Computed values

Within r2SCAN, Ti1 W3 (Ama2, No. 40) is found to have a volume of 16.1 Å³/atom. Within r2SCAN, S3 Te4 Zn7 (Imm2, No. 44) (+4.5% shear strain between [001] and [100]) is found to have a calculated smallest direct gap of 1.117 eV. Within WC, ordered LaOCl0.5I0.5 (P4mm, No. 99) is found to have a volume of 22.1 Å³/atom. Al2 As3 Cd1 Ge1 Sb1 (Cm, No. 8) was studied in OFR2, where its energy of formation equals -0.25 eV/atom. Cd3 La1 Y2 (P-3m1, No. 164) was studied in SCAN, where its density of states within about 0.4 eV of the Fermi level equals 0.838 states/eV per atom. Within RPA@PBEsol, Mg1 Nb1 Pt2 (P4/mmm, No. 123) (remark: doubtful: it includes the strain energy of another functional's geometry) is found to have an energy of formation of -0.78 eV/atom. Au1 La2 O2 (I4/mmm, No. 139) was studied in MACE-MPA-0 (machine-learned potential), where its lowest optical phonon at the zone centre (negative if imaginary) equals 46.05 cm⁻¹. Within r2SCAN, BeCd3Se4 (I-42m) is found to have an energy of formation of -0.78 eV/atom. Within HSE06, CrWPt8Pd2 (Fmmm) is found to have an energy of formation of -0.21 eV/atom. Within HSE06+D3(BJ), F5 Se2 Si1 (C2/m, No. 12) (+2.25% shear strain between [100] and [010]) is found to have a density of states within about 0.2 eV of the Fermi level of 0.083 states/eV per atom, an energy relative to the unstrained cell of 0.741 meV/atom and a shear stress of 0.682 GPa. Within r2SCAN, Ga1 Ge1 In1 Te3 (C2, No. 5) is found to have a volume of 27.4 Å³/atom. Pb3 Se3 Sn1 Te1 (R3m, No. 160) (-2% biaxial strain in the (0001) plane) was studied in PET-OMat-S (machine-learned potential) (remark: without LO-TO splitting), where its top optical phonon equals 156 cm-1. Al2 Bi1 La1 O6 (Imm2, No. 44) was studied in HSE06, where its calculated band gap equals 4.79 eV. Ag1 Al7 (Cmmm, No. 65) was studied in PET-MAD-S 1.6 (machine-learned potential), where its bulk modulus equals 91 GPa. Within r2SCAN, Co2 Nb1 V1 (P4/mmm, No. 123) is found to have a volume of 12.6 Å³/atom. ordered Sr0.5Ca0.5Mn2P2 (Cmmm, No. 65) was studied in PBEsol, where its energy of formation equals -0.83 eV/atom. Within HSE06, Hg1 Pb3 S2 Te2 (P3m1, No. 156) (on the lattice of Cd3HgS2Te2) is found to have a calculated band gap of 0.59 eV. Cd1 Te1 (P42/mnm, No. 136) was studied in PBEsol, where its volume equals 36.0 Å³/atom. Experimentally, Cd1 Te1 (F-43m) has a volume of 34.01 Å³/atom (diffraction). Within r2SCAN, Ga2 N3 Sc1 Zr6 (C2/m, No. 12) is found to have a volume of 16.7 Å³/atom. O8 Sc1 Si2 Ta1 (I-4m2, No. 119) was studied in PET-OMAD-S (machine-learned potential) (remark: without LO-TO splitting), where its top optical phonon equals 1021 cm-1. Cs2 Pt3 Se4 (Fmmm, No. 69) was studied in PBEsol, where its lowest optical phonon at the zone centre (negative if imaginary) equals 43.78 cm⁻¹. Within HSE06, C2 Co4 La1 Ni2 Sc1 (I4/mmm, No. 139) is found to have a calculated band gap of 0.00 eV. Within PBEsol, Al3 As1 B1 P1 Sb2 (Amm2, No. 38) is found to have an energy of formation of 0.04 eV/atom. calcite CaCO3 (R-3c) (+0.75% biaxial strain in the (10-10) plane) was studied in r2SCAN, where its energy relative to the unstrained cell equals 0.320 meV/atom and its mean in-plane stress, positive in tension equals 0.838 GPa.